First-principles data

compound; symmetry; method; result; experiment
GaAu5Mg; P4/mmm; r2SCAN meta-GGA; "absorption cross section per unit volume of a small sphere in water from 400 to 700 nm 25 μm²/μm³; absorption cross section per unit volume of a small sphere in water from 700 to 1350 nm 1.9 μm²/μm³"; -
Zn9Co2Sc3; Immm; r2SCAN meta-GGA; "EFG V_zz (Co) -1.89 ×10²¹ V/m²; EFG asymmetry parameter η at the Co site 0.73; Co quadrupolar coupling magnitude 19.2 MHz; highest-frequency Co NQR line 3.88 MHz"; -
Sn6Ta6Hf; P6/mmm; r2SCAN meta-GGA; "per-atom electron population of the occupied Hf(5d) states 3.0; band center ε_5d − E_F of occupied Hf states -2.24 eV; per-atom electron population of the occupied Ta(5d) states 4.2; band center ε_5d − E_F of occupied Ta states -2.59 eV; per-atom electron population of the occupied Sn(5s) states 1.3; band center ε_5s − E_F of occupied Sn states -8.28 eV"; -
AgNa6F12; R-3; r2SCAN meta-GGA; "Ag 4d PDOS at E_F (states/eV/Ag atom) 0.65; F 2p PDOS at E_F (states/eV/F atom) 0.15"; -
Cs2CrCl4F2; C2/m; r²SCAN+U+rVV10; "valence-band effective DOS at 300 K 2.3e+20 cm^-3; E(VB) − E(VB−1) in the spin channel of the valence-band maximum 0.08 eV; separation of the valence-band edges of the two spin channels 0.02 eV"; -
Cu3BSe4; I-42m; r2SCAN meta-GGA; DOS at the Fermi level 0.58 per eV per atom; -
Bi4TlF13; I-4; r2SCAN meta-GGA; "hole effective mass in the ab plane 26 m₀; hole effective mass along the c axis 18 m₀"; -
cubic ZrCaF6; -; r2SCAN meta-GGA; "pressure coefficient of the band gap dE_g/dP 49.8 meV/GPa; computed band gap volume deformation potential -3.04 eV; computed hydrostatic deformation potential of the lowest direct gap (dE/d ln V) -3.04 eV; inverse volume compressibility 61.1 GPa"; bulk modulus = 37 GPa (300 K)
Cs3TlMg2I8; P-3m1; r²SCAN+rVV10; "EFG V_zz (Tl) -4.46 ×10²¹ V/m²; EFG asymmetry parameter η at the Tl site 0.00; EFG V_zz (Mg) -1.01 ×10²¹ V/m²; EFG asymmetry parameter η at the Mg site 0.00; Mg quadrupolar coupling magnitude 4.88 MHz; highest-frequency Mg NQR line 1.46 MHz"; -
Bi2CuSbSe5; Cmc21; r²SCAN+rVV10; electron effective mass m* 0.25 m₀; -
Cu4Mg3Ge2; P-62m; r2SCAN meta-GGA; "real part ε_1 of the complex permittivity for 633 nm light -11; imaginary part of the relative permittivity at 633 nm 24"; -
ScTiIrO6; P-31c; r2SCAN meta-GGA; volume per atom 11.2 Å³/atom; -
DyCa3Sb3; Cc; r²SCAN+rVV10 shifted to the HSE06 gap; "index of refraction at 589 nm almost perpendicular to the ab-plane 3.81; refractive index along the b axis at 589 nm 3.89; n(589 nm) at 10° from the a axis 3.95"; -
Ga4RuCo2; I4/mmm; r2SCAN meta-GGA; "Co atomic magnetic moment μ(Co) 0.56 Bohr magnetons; Ru atomic magnetic moment μ(Ru) -0.30 Bohr magnetons"; -
Ni7Y3P4; C2/m; r2SCAN meta-GGA; elastic modulus c46 -10.9 GPa; -
ScCm(BO3)2; R-3; r²SCAN shifted to the HSE06 gap; "zero-frequency electronic refractive index 1.82; clamped-ion dielectric permittivity ε(∞) 3.33; index of refraction n for 589 nm light 1.85; static electronic birefringence 0.057; double refraction for 589 nm light 0.059; Abbe number 54"; -
Sn3Sr7O2; Cmmm; r2SCAN meta-GGA; "interband ε_2 at 0.5 eV 23; interband ε_2 at 0.75 eV 9.4; interband ε_2 at 1 eV 6.4; interband ε_2 at 1.25 eV 8.4; interband ε_2 at 1.5 eV 11; interband ε_2 at 2 eV 9.7"; -
HgPdCl6; P-31c; r²SCAN+rVV10; "EFG V_zz (Cl) 24.3 ×10²¹ V/m²; EFG asymmetry parameter η at the Cl site 0.60; Cl quadrupolar coupling magnitude 48.1 MHz; highest-frequency Cl NQR line 25.4 MHz"; -
BiCuSrAs; P4/nmm; r²SCAN+rVV10; "EFG V_zz (As) 3.04 ×10²¹ V/m²; EFG asymmetry parameter η at the As site 0.00; As quadrupolar coupling magnitude 22.9 MHz; highest-frequency As NQR line 11.4 MHz"; -
Al2PtBr4Cl4; C2/m; r²SCAN+rVV10; "DOS effective mass m_d* of the conduction band 10 m₀; electron effective density of states (Nc) at 300 K 8.2e+20 cm^-3; energy difference between the first and second conduction bands 2.76 eV; hole effective mass m_h* 6.2 m₀; m_h* (DOS) 11 m₀; valence-band effective DOS at 300 K 9.7e+20 cm^-3"; -
C24H28O11S2; C2; r²SCAN+rVV10; "elastic modulus c44 5.0 GPa; elastic modulus c55 5.7 GPa; elastic modulus c66 4.4 GPa; elastic modulus c15 2.9 GPa; elastic modulus c25 -1.3 GPa; elastic modulus c35 2.4 GPa"; -
RhY3O; Cmcm; r2SCAN meta-GGA; "Y 4d PDOS at E_F (states/eV/Y atom) 0.79; Rh 4d PDOS at E_F (states/eV/Rh atom) 0.32; O 2p PDOS at E_F (states/eV/O atom) 0.038"; -
Au4CaSi; Cmcm; r2SCAN meta-GGA; DOS at the Fermi level 0.36 per eV per atom; -
PaCuKS3; Cmcm; r²SCAN shifted to the HSE06 gap; "refractive index for 589 nm light polarised parallel to the a-axis 2.56; refractive index along the b axis at 589 nm 2.21; refractive index n in the crystallographic c direction at λ = 589 nm 2.61"; -
ThMn12-type Fe12La; -; r2SCAN meta-GGA; magnetic moment per atom 2.35 μ_B/atom; -
CuAg8F6; P-1; HSE06 hybrid DFT; largest unsigned sphere-projected magnetic moment among copper sites 0.81 Bohr magnetons; -
Pb3O2(OH)Cl; Pmc21; r²SCAN+rVV10; "average Bader charge of Pb 1.30 e; average Bader charge of O -1.24 e; average Bader charge of H 0.57 e; average Bader charge of Cl -0.77 e"; -
Zn3TaTi4; P4/mmm; r2SCAN meta-GGA; magnetic moment per atom 0.00 μ_B/atom; -
Y2BC2; I4/mmm; r2SCAN meta-GGA; "lightness in the CIE L*a*b* color space 67; redness (a*) -1; b* coordinate in CIELAB colour space 13; CIELAB chroma 13"; -
Pd4CaAs3; P4/mmm; r2SCAN meta-GGA; worst-axis resistivity scaling figure of merit ρ_0 × λ 14.0 ×10⁻¹⁶ Ω m²; -
InAg2SrSe4; I-42m; r²SCAN+rVV10; "position of the reflectivity dip 420 nm; reflectance at the dip minimum 26 %"; -
NiSrGe3; I4mm; r2SCAN meta-GGA; "per-atom electron population of the occupied Ni(3d) states 8.9; band center ε_3d − E_F of occupied Ni states -2.20 eV; per-atom electron population of the occupied Ge(4s) states 1.6; band center ε_4s − E_F of occupied Ge states -8.42 eV; per-atom electron population of the occupied Ge(4p) states 2.9; band center ε_4p − E_F of occupied Ge states -3.29 eV"; -